DFT results

| Compound | Space group | System | Theory | Remark | Calculated band gap [eV] | measured |
|---|---|---|---|---|---|---|
| orthorhombic ScPdSi (scandium palladium silicide) | Pnma | - | r2SCAN+SOC | - | 0.00 | band gap = 0 eV (a metal, no gap) |
| tetragonal SrPdSi3 (strontium palladium silicide) | I4mm | (100) face, film 10.7 angstroms in thickness | HSE06 hybrid DFT | - | 0.00 | - |
| tetragonal LaAgF4 (lanthanum silver fluoride) | P4/mmm | (101) face, film 9.9 angstroms in thickness | HISS | - | 5.70 | - |
| rhombohedral Co3Ni intermetallic | R-3m | (11-20) face, film 7.3 angstroms in thickness | r2SCAN+rVV10 | - | 0.00 | - |
| AgAl3 | P4/nmm | (100) surface, 10.1 Å film | HISS | - | 0.00 | - |
| CuAg3Si2Se6 | P1 | - | HSE06 hybrid DFT | - | 0.67 | - |
| KO3I | P21/m | (010) surface, 6.4 Å film | DFT (PBEsol) | - | 4.00 | bulk KO3I (P1): optical gap = 4.02 eV (single crystal, 298 K, optical absorption edge) |
| tetragonal TaMoN (tantalum molybdenum nitride) | P4/nmm | - | MVS | - | 0.00 | - |
| tetragonal AmOCl(100) | P4/nmm | film 3.9 angstroms in thickness | HSEsol | doubtful | 2.44 | - |
| SrSeO3 | P21/m | (001) surface, 18.7 Å film | WC | - | 3.82 | - |
| monoclinic SnSe (tin selenide) | P21/m | nanosheet, layer count 2 | HSE06 hybrid DFT | doubtful: the cells may differ in a second way, such as a distortion that only some of them made, so their differences needn't come from the stated change | 1.35 | SnSe (alpha phase monolayer, staggered black-phosphorus type, Pnma): band gap = 2.12 eV (monolayer, film, 4.2 K, scanning tunneling spectroscopy) |
| tetragonal Rh2CuAl3 intermetallic | P4/mmm | (101) face, film 11.2 angstroms in thickness | HSE06 hybrid DFT | - | 0.00 | - |